- NiV2Se4, slab cut parallel to the (010) plane, about 8 Å thick, with Te for the outermost Se: DFT (r2SCAN) (remark: doubtful) net magnetization 0.40 Bohr magnetons per atom
- CoPt3Ni3, slab cut parallel to the (010) plane, about 7 Å thick (on the ordered crystal's own axes), with Au for the outermost Pt: DFT-PBEsol net magnetization 0.68 Bohr magnetons per atom
- TaCo4Al3 (I4/mmm): r2SCAN+rVV10 net magnetization 0.28 Bohr magnetons per atom
- FePt8, slab cut parallel to the (100) plane, about 8 Å thick ({110} on the underlying cubic axes), with Cu for the outermost Pt: DFT-PBEsol net magnetization 0.47 Bohr magnetons per atom
- VMn2Co (Fm-3m): DFT (LDA) (remark: doubtful) net magnetization 1.15 Bohr magnetons per atom
- Hf2TiIrO8 (Cmm2), (010) surface, 10.1 Å film: hybrid DFT (HSE06) net magnetization 0.08 Bohr magnetons per atom
- ScFeSi, slab cut parallel to the (100) plane, about 10 Å thick (on the ordered crystal's own axes), with Mn for the outermost Fe: DFT-PBEsol net magnetization 0.46 Bohr magnetons per atom
- PtV2Se6 (C2/m): rVV10 net magnetization 0.24 Bohr magnetons per atom
- FeCoPt (P-6m2), (11-20) slab, 4.1 Å film: DFT (r2SCAN) net magnetization 1.84 Bohr magnetons per atom
- CrRh2Co (I4/mmm), (100) slab, 5.6 Å film: hybrid DFT (HSE06) net magnetization 1.66 Bohr magnetons per atom
- MnFeAl2 (I-4m2), (100) slab, 3.6 Å film: DFT-PBEsol net magnetization 0.84 Bohr magnetons per atom
- NbFeS5 (P21/m): rVV10 (remark: doubtful: the cell's symmetry or starting geometry may have kept it from a lower structure) net magnetization 0.08 Bohr magnetons per atom
- MgMnAu2 (P4/mmm), (110) surface, 11.3 Å film: DFT (r2SCAN) net magnetization 1.12 Bohr magnetons per atom
- Rb3Mn2Br7 (I4/mmm), (001) surface, 13.6 Å film: DFT (r2SCAN) (remark: not the ground state) net magnetization 0.83 Bohr magnetons per atom
- HfMoO4 (I41/amd), (110) surface, 3.5 Å film: HISS net magnetization 0.33 Bohr magnetons per atom
- Mn3SnC (Cmcm): BEEF-vdW net magnetization 1.35 Bohr magnetons per atom [lab value: Mn3SnC (cubic antiperovskite, Pm-3m): saturation moment per atom 0.234 μB (powder, 5 K, SQUID magnetization)]
- Ni2AuIn (I-4m2), (100) slab, 3.8 Å film: DFT (LDA) net magnetization 0.18 Bohr magnetons per atom
- GdCu (Pm-3m): PBEsol+SOC net magnetization 3.56 Bohr magnetons per atom
- Sc4FeCo3 (I4/mmm), (100) surface, 8.7 Å film: r2SCAN+rVV10 (remark: doubtful) net magnetization 0.39 Bohr magnetons per atom
- UCrO4 (P21/c), (001) slab, 5.3 Å film: hybrid DFT (HSE06) net magnetization 0.67 Bohr magnetons per atom
- Ru2CoNi (P-6m2), (11-20) surface, 7.8 Å film: DFT-PBEsol net magnetization 0.49 Bohr magnetons per atom
- α-Cu2V2O7, (010) slab, 15.2 Å film: r2SCAN+D3(BJ) (remark: not the ground state) net magnetization 0.18 Bohr magnetons per atom
- Nb3W4Mo4, slab cut parallel to the (100) plane, about 14 Å thick (on the ordered crystal's own axes), with Co for the outermost W: DFT-PBEsol (remark: doubtful) net magnetization 0.21 Bohr magnetons per atom
- NaGdSe2 (R-3m): DFT-PBEsol net magnetization 1.75 Bohr magnetons per atom